Crystal; Space group; System; Theory; Result; measured
monoclinic BaPb2V6O18; C2, No. 5; -; N12; cell volume per atom 15.2 Å3/atom; -
hexagonal hafnium silicate; P63mc, No. 186; -; MACE-MPA-0 (machine-learned potential); lowest zone-center optical phonon frequency (negative if imaginary) 25.02 cm-1; -
MnIn; P4/mmm; -; r2SCAN; net magnetization 1.89 μB/atom; -
trigonal Ga2AlBSb4; P3m1, No. 156; ε_biax = +2% in the (0001) plane; r2SCAN; (0001) out-of-plane strain -0.644 %; -
InB3N4; P-43m; +2% biaxial strain in the (111) plane, other dimensions held; HSE06; computed smallest direct gap 4.516 eV; -
AgY4Ga3; P4/mmm; -; r2SCAN; room-temperature resistivity 44.5 μΩ cm; -
SiC; Imm2; -; r2SCAN; cell volume per atom 11.3 Å3/atom; SiC (24-layer polytype, R3m): volume 10.37 Å³/atom (diffraction)
elpasolite Cs2KCuF6; -; -; PBEsol+D3(BJ); net magnetization 0.20 μB/atom; -